Simulation summary

We ran MACE-MPA-0 (machine-learned potential) on the (110) surface of LiPdAgIn (F-43m) (6.8 Å film) and found that its surface formation energy is 0.8 J m-2.
We ran PBE on the (110) HgTe surface (F-43m) (7.1 Å thick layer) and found that its surface formation energy is 0.1 J m-2.
When the (001) HfSiO4 surface (P21/c) (7.5 Å thick layer) is calculated with PBEsol, the EA is 2.6 eV.
We ran MACE-MPA-0 (machine-learned potential) on the (11-20) Sb2InP3 surface (P-6m2) (9.3 Å thick layer) and found that its surface formation energy is 0.0 J m-2.
We ran LDA (VWN) on BaZnPF (P4/nmm) and found that its calculated E_gap is 0.3 eV.
We ran PBEsol on a slab cut parallel to the (110) plane of InAs (approximately 9 Å thick, with Sb on the outermost As sites) and found that its EA is 3.9 eV.
We ran r2SCAN on neutral antisite copper on the iridium sublattice (CuIr) in IrCuAl4 (I422) (24 atoms per supercell) and found that its mean outward relaxation of the nearest neighbours around the defect is -0.012 Å and its largest displacement of a host atom is 0.092 Å.
We ran PBE on ordered Sn0.25Ge0.375Si0.375 (Cm) (remark: doubtful: it includes the strain energy of another functional's geometry) and found that its ΔEf is 0.1 eV atom⁻¹.
We ran PBE on a slab cut parallel to the (100) plane of TiO2 (approximately 9 Å thick, with Te on the outermost O sites) and found that its mean nearest-neighbor separation is 2.048 Å, its thickness d from the bottommost to the topmost atom is 10.98 Å and its distance from a substituted site to the nearest host atom in the film is 2.762 Å.
When the (100) AlNO4 surface (P21) (11.6 Å thick layer) is calculated with PBE0@PBE, the E_vac − E_VBM is 8.5 eV.
We ran PBE on the (11-20) ordered InP0.5Sb0.5 surface (P3m1) (8.9 Å thick layer) and found that its E_vac − E_VBM is 4.9 eV.
When the (100) surface of orthorhombic MgSiN2 (Pna21) (7.9 Å film) is calculated with PBE0@PBE, the E_vac − E_VBM is 6.1 eV.
We ran HSE06 on a 2D slab of ordered W0.5Mo0.5S2 (C2/m) (2-layer slab) and found that its calculated E_gap is 1.9 eV. In experiments on W0.5Mo0.5S2 (alloy, P63/mmc), the band gap is 2.2 eV (1 layer, 300 K, scanning tunnelling spectroscopy).
When gold substituting for platinum (AuPt) (site 1 of 2) in Co5Pt4Pd (P4/mmm) (x_Au = 25%) is calculated with PBEsol, the electronic density of states near the Fermi level (within about 0.4 eV) is 1.230 states/eV per atom, the spin polarisation of the electronic states near the Fermi level is -63.76 %, the total spin magnetic moment of the cell is 10.47 Bohr magnetons and the max. atomic spin moment ms is 1.828 Bohr magnetons.
When vanadium substituting for chromium (site 2 of 3) in Cr5Te8 (P-3m1) (x_V = 20%) is calculated with LDA, the electronic density of states near the Fermi level (within about 0.4 eV) is 0.530 states/eV per atom, the spin polarisation of the electronic states near the Fermi level is 57.20 %, the total spin magnetic moment of the cell is 12.79 Bohr magnetons and the max. atomic spin moment ms is 2.878 Bohr magnetons.
When the (11-20) HfSiC2 surface (R3m) (8.2 Å thick layer) is calculated with HSE06@PBE, the calculated E_gap is 1.5 eV.
We ran PBEsol on Ga substituting for Pb in tetragonal PbTiO3 (P4mm) (12.5% Ga) (remark: doubtful) and found that its max. atomic spin moment ms is 0.369 Bohr magnetons.
When the (110) CaBrCl surface (P2/m) (10.6 Å thick layer) is calculated with r2SCAN, the surface formation energy is 0.3 J m-2.
When a neutral selenium vacancy (VSe) (site 2 of 2) in ordered CdS0.5Se0.5 (P3m1) (32-atom cell, μi = μi(pure element)) is calculated with r2SCAN, the ΔEf is 3.1 eV.
When nitrogen substituting for carbon (NC) in Hf2CO (R-3m) (x_N = 25%) is calculated with LDA, the electronic density of states near the Fermi level (within about 0.4 eV) is 0.265 states/eV per atom.
When Te substituting for P in Al3PAs2 (Imm2) (1 in 5) is calculated with PET-OMat-S (machine-learned potential), the energy of substitution is 0.9 eV.
We ran LDA on the (010) Ge2Sb2Te5 surface (Cm) (9.0 Å thick layer) (remark: doubtful) and found that its WF is 4.8 eV. Measurements on Ge2Sb2Te5 (metastable rock salt, Fm-3m) find a work function of 5.1 eV (film, (111) face, laser photoemission).
We ran mBJ on N substituting for O (site 3 of 3) in Mg2Zn3O5 (Imm2) (20% N) and found that its total spin magnetic moment of the cell is 1 Bohr magnetons and its max. atomic spin moment ms is 0.699 Bohr magnetons.
We ran PBE on a 2D slab of BiSbSe3 and found that its directionally averaged hole effective mass (harmonic mean) is 1.416 m0.
When the (11-20) surface of CuPt-ordered GaAlAs2 (R3m) (18.0 Å film) is calculated with HSE06@PBE, the calculated smallest valence-to-conduction band gap at the same k-point is 1.793 eV.
We ran PBE on a neutral tantalum vacancy (VTa) in TaMo3N4 (P-3m1) (32 atoms per supercell) and found that its mean outward relaxation of the nearest neighbours around the defect is 0.017 Å and its largest displacement of a host atom is 0.088 Å.
We ran PBE on Sn9Pb3O16 (C222) and found that its directionally averaged hole effective mass (harmonic mean) is 0.862 m0.
When the (010) NaY2ScS4 surface (C2/m) (3.9 Å thick layer) is calculated with vdW-DF-cx, the electronic density of states near the Fermi level (within about 0.2 eV) is 0.591 states/eV per atom.
When Na2LiGa3S3Se3 (P31m) is calculated with PBE (remark: doubtful), the directionally averaged hole effective mass (harmonic mean) is 0.543 m0.
When lead substituting for aluminum (PbAl) in ordered Ga0.5Al0.5B2N3 (Cm) (site fraction 1/6) is calculated with r2SCAN, the total spin magnetic moment of the cell is 1 Bohr magnetons and the max. atomic spin moment ms is 0.217 Bohr magnetons.
When Y2CH2 (P-3m1) is calculated with PBEsol (remark: doubtful), the electronic density of states near the Fermi level (within about 0.2 eV) is 0.102 states/eV per atom.
We ran PBE on the (110) surface of YAlSi (Cmcm) (7.5 Å film) and found that its calculated E_gap is 0.0 eV.